Computed values

| compound | space group | system | functional | remark | result | measured |
|---|---|---|---|---|---|---|
| SnGe3Te2Se2 | Pm | - | rev-vdW-DF2 | - | calculated energy gap 0.45 eV | - |
| ZrTiMo2N4 | Pmm2 | 1 + 1 superlattice | DFT (r2SCAN) | - | density of states N(E) averaged over approximately E_F ± 0.4 eV 0.491 states/eV per atom | - |
| GeSb2Te4 | - | sheet | rev-vdW-DF2 | - | cell length a 4.236 angstrom; mean nearest-neighbour (NN) spacing 2.981 angstrom; distance between the outermost atomic planes 11.14 angstrom | - |
| orthorhombic platinum monogermanide | - | - | optB88-vdW | - | ΔH_f -0.38 eV/atom | formation enthalpy = -91 kJ/mol (by direct synthesis calorimetry) |
| InGaSe2 | - | sheet, two layers, turned 180°, Se over Se | HSEsol | - | calculated smallest direct gap 2.037 eV | - |
| TaAs₂ (tantalum diarsenide) | C2/m, No. 12 | - | DFT (PBEsol) | - | calculated energy gap 0.00 eV | - |
| KLaTiRuO₆ | P4mm, No. 99 | (1+1) SL | MACE-MPA-0 (machine-learned potential) | - | Debye temperature from elastic wave velocities 489.0 K | - |
| Sb2SeTe2 | - | sheet, two layers, turned 180°, Te over Sb | HSE06@PBE | - | calculated energy gap 0.63 eV | - |
| SrBaHf₂O₆ | P4/mmm, No. 123 | - | MACE-MPA-0 (machine-learned potential) | - | ΔH_f -3.53 eV/atom | - |
| CsCl-type TaMo | - | (1+1) SL | DFT (PBEsol) | - | density of states N(E) averaged over approximately E_F ± 0.4 eV 0.665 states/eV per atom; direction-averaged Drude plasma frequency 8.168 eV; ⟨ρλ⟩ (orientational average) 6.710 10⁻¹⁶ Ω m² | - |
| CoPdNi | P3m1, No. 156 | - | DFT (LDA) | - | density of states N(E) averaged over approximately E_F ± 0.4 eV 1.276 states/eV per atom; electron spin polarization in an energy window around E_F -60.87 %; maximum site-projected spin moment 1.752 μ_B | - |
| HfTiZr₂N₄ | P2/m, No. 10 | (2+2) SL | optB86b-vdW | - | calculated energy gap 0.00 eV | - |
| NiClBr | - | ultrathin sheet, bilayer, 180° twist, Cl on top of Cl | PBE+D3(BJ) | - | cell length a 3.550 angstrom; mean nearest-neighbour (NN) spacing 2.445 angstrom; distance between the outermost atomic planes 8.644 angstrom; spacing d between monolayer centers in the bilayer 5.915 angstrom | - |
| ordered Mg₀.₅Zn₀.₅Se | Pmc2₁, No. 26 | (3+3) SL | BLYP+D3 | - | volume per atom 24.8 Å^3/atom | - |
| Cd₃ZnTeSSe₂ | Pm, No. 6 | (1+1) SL | PET-OMAD-S+D3(BJ) (machine-learned potential) | doubtful: the cells may differ in a second way, such as a distortion that only some of them made, so their differences needn't come from the stated change | ΔH_f -0.49 eV/atom | - |
| BiFeO₃ (bismuth ferrite) | R3c, No. 161 | - | WC | not the ground state | density of states N(E) averaged over approximately E_F ± 0.4 eV 0.617 states/eV per atom; electron spin polarization in an energy window around E_F -59.03 %; maximum site-projected spin moment 2.681 μ_B | ordered moment = 3.75 μB (R3c, for Fe) |
| PbTiO₃ (lead titanate) | Amm2, No. 38 | - | DFT (PBEsol) | - | ρ_calc 8.134 g cm⁻³; mean nearest-neighbour (NN) spacing 1.985 angstrom; cell length a 3.894 angstrom; cell length b 5.588 angstrom; lattice constant c 5.687 angstrom; average distance d_avg from Pb to the 12 nearest atoms 2.815 angstrom | PbTiO3 (tetragonal, P4mm): density = 7.94 g/cm³ (calculated from crystal structure) |
| MnFe₂Co | Pmmm, No. 47 | - | vdW-DF-cx | - | net spin moment 1.98 μB/atom | - |
| Y₂TlInO₂Se₂ | Pmm2, No. 25 | (2+2) SL | DFT (PBE) | - | volume per atom 29.1 Å^3/atom | - |
| ordered PtSe₀.₅Te₀.₅ | - | ultrathin sheet, 180°-twisted bilayer, Se-on-Te stacking | PBE+D3(BJ) | doubtful | WF 4.54 eV | - |
| Y₂ScInN₄ | R3̄m, No. 166 | (1+1) SL | PET-MAD-S 1.6 (machine-learned potential) | - | bulk modulus K 169 GPa | - |
| Ga₂AlAs₂Sb | Imm2, No. 44 | - | DFT (LDA) | doubtful: it includes the strain energy of another functional's geometry | ΔH_f -0.25 eV/atom | - |
| SiTe₂ (silicon ditelluride) | - | ultrathin sheet, 180°-twisted bilayer, Te-on-Si stacking | DFT (PBEsol) | - | density of states N(E) averaged over approximately E_F ± 0.2 eV 0.468 states/eV per atom | - |
| Sr₂ZrTiO₆ | P4/mmm, No. 123 | (2+2) SL | SevenNet-0 (machine-learned potential) | - | volume per atom 13.6 Å^3/atom | - |